When Pt2Ni2GeSi3 (Pm) (+1.6% biaxial strain in the (001) plane, other dimensions held) is calculated with revPBE, the density of states within about 0.2 eV of the Fermi level is 0.340 states/eV per atom.
We ran PET-OMAD-S (machine-learned potential) on B2 nickel monoaluminide (Pm-3m, cubic) (-1% [111] uniaxial strain) and found that its energy relative to the unstrained cell is 1.051 meV/atom and its uniaxial stress, positive in tension is -2.896 GPa.
When cubic C7Si (P-43m, cubic) (+1.6% (001) biaxial strain) is calculated with GGA-PBEsol, the lowest optical phonon at the zone centre (negative if imaginary) is 516.7 cm⁻¹.
We ran HSE06@PBE on rhombohedral Li2NbO6Ta (R3, rhombohedral) ([11-20]–[0001] shear strain: +1.12%) and found that its calculated band gap is 5.44 eV.
When tetragonal ordered Ge0.25Si0.75 (P-4m2, tetragonal) is calculated with GGA-PBE, the lowest optical phonon at the zone centre (negative if imaginary) is 123.0 cm⁻¹.
When orthorhombic GeSi3Sn2 (Imm2, orthorhombic) is calculated with r²SCAN, the lattice constant a is 4.137 Å, the lattice constant b is 12.42 Å, the lattice constant c is 5.866 Å, the density is 4.345 g/cm³ and the mean distance to the nearest neighbour is 2.474 Å.
When monoclinic C2N3V2W3 (Pm, monoclinic) (-3% (001) biaxial strain) is calculated with DFT-LDA, the volume is 9.0 Å³/atom.
We ran SevenNet-l3i5 (machine-learned potential) on Ga2GeSiO7 (Cm) and found that its volume is 11.4 Å³/atom.
We ran LDA (VWN) on AuInBr4 (C2/m) and found that its calculated band gap is 0.30 eV.
We ran SevenNet-0 (machine-learned potential) on trigonal Cu7HgS6Te2 (P3m1, trigonal) and found that its volume is 20.3 Å³/atom.
We ran GFN1-xTB (tight binding) on trigonal C4MoSi3 (P3m1, trigonal) and found that its density of states within about 0.2 eV of the Fermi level is 0.322 states/eV per atom.
When rhombohedral ordered Zr0.4Ti0.6N (R-3m, rhombohedral) (+0.5% (0001) biaxial strain) is calculated with GGA-PBE, the strain normal to the (0001) plane is -0.388 %.
We ran r²SCAN on trigonal PbSi5 (P3m1, trigonal) and found that its volume is 22.9 Å³/atom.
When rhombohedral CaGa2O6Sn (R-3, rhombohedral) (3 GPa) is calculated with r²SCAN (remark: doubtful), the hole mass (harmonic mean over directions) is 1.839 m_e.
When unstrained LaLuO3 (perovskite, Pnma) is measured, the static permittivity is 22 (single crystal). When LaLuO3 (P3m1) (-2% biaxial strain in the (0001) plane) is calculated with GGA-PBEsol, the static permittivity is 20.0.
When MnPd2Sb (Fm-3m) is measured, the saturation moment per atom is 1.1 μB (L2_1 Heusler). We ran rSCAN on Heusler MnPd2Sb (Fm-3m) and found that its net moment is 1.12 μB/atom.
When beta-silicon nitride (-2% [1-100] uniaxial strain) is calculated with GGA-PBE, the hole mass (harmonic mean over directions) is 1.027 m_e, the energy relative to the unstrained cell is 4.125 meV/atom and the uniaxial stress, positive in tension is -6.107 GPa.
When cubic CeOSe (F-43m, cubic) is calculated with r²SCAN+D3(BJ), the volume is 20.5 Å³/atom.
We ran HSE06@PBE on orthorhombic As2Ga3P (Pmm2, orthorhombic) and found that its calculated smallest direct gap is 1.738 eV.
When orthorhombic ordered W0.5Mo0.5O3 (Cmcm, orthorhombic) (Cmcm atomic arrangement with 67% mixed pairs) is calculated with GGA-PBEsol, the volume is 13.9 Å³/atom.
We ran GGA-PBEsol on WP2 (C2/m) (+0.5% biaxial strain in the (010) plane) and found that its density of states within about 0.2 eV of the Fermi level is 0.274 states/eV per atom, its energy relative to the unstrained cell is 1.137 meV/atom and its mean in-plane stress, positive in tension is 2.519 GPa.
We ran GGA-PBE on tetragonal MnNi5Pt6 (P4/mmm, tetragonal) (+1% (001) biaxial strain) and found that its density of states within about 0.4 eV of the Fermi level is 1.363 states/eV per atom, its spin polarisation near the Fermi level is -36.19 %, its largest spin moment on one atom is 3.705 μB and its mean in-plane stress, positive in tension is 2.067 GPa.
When orthorhombic MoTa (Cmmm, orthorhombic) (+2.25% (100) biaxial strain) is calculated with r²SCAN, the density of states within about 0.2 eV of the Fermi level is 0.734 states/eV per atom and the mean Fermi velocity is 6.425 10⁵ m/s.
In experiments on unstrained MgSiO3 (R-3), the volume is 8.75 Å³/atom (diffraction). When ilmenite-type magnesium metasilicate (-3% (0001) biaxial strain) is calculated with rigid-ion Morse (force field), the volume is 8.8 Å³/atom.
Measurements on unstrained Pb2FeTaO6 (alloy, R3m) find an ordered moment of 3.08 μB (for Fe, 10 K, neutron powder diffraction). We ran AM05 on tetragonal lead iron tantalate (Pb2FeTaO6) (P4/mmm, tetragonal) ([110]–[001] shear strain: +5.4%) (remark: not the ground state) and found that its density of states within about 0.2 eV of the Fermi level is 0.287 states/eV per atom, its spin polarisation near the Fermi level is -44.39 % and its largest spin moment on one atom is 3.120 μB.
When triclinic chromium(II) bromide (CrBr2) (P-1, triclinic) (-0.5% (001) biaxial strain) is calculated with DFT-LDA, the net moment is 0.00 μB/atom.
When a sheet of WPCl (+4% biaxial strain in its plane) is calculated with GGA-PBE, the energy relative to the unstrained cell is 33.91 meV/atom and the mean in-plane stress, positive in tension is 4.344 N/m.
We ran GGA-PBEsol on hexagonal AlAs3Mn2 (P-6m2, hexagonal) (9 GPa) and found that its volume is 14.4 Å³/atom.
When hexagonal AuHg (P63/mmc, hexagonal) is calculated with PET-OMAD-S (machine-learned potential), the energy of formation is 0.01 eV/atom.
When monoclinic ordered AlAs0.75Sb0.25 (Cm, monoclinic) (+0.5% (010) biaxial strain) is calculated with GFN1-xTB (tight binding), the volume is 22.7 Å³/atom.
We ran GFN1-xTB (tight binding) on HfTi3O8 (Immm) (+1.5% biaxial strain in the (001) plane) and found that its hole mass (harmonic mean over directions) is 0.812 m_e, its energy relative to the unstrained cell is 4.843 meV/atom and its mean in-plane stress, positive in tension is 5.140 GPa.
When orthorhombic lead(II) bromide (PbBr2) (Cmce, orthorhombic) (+3% (001) biaxial strain) is calculated with rev-vdW-DF2 (remark: without LO-TO splitting), the top optical phonon is 134 cm-1.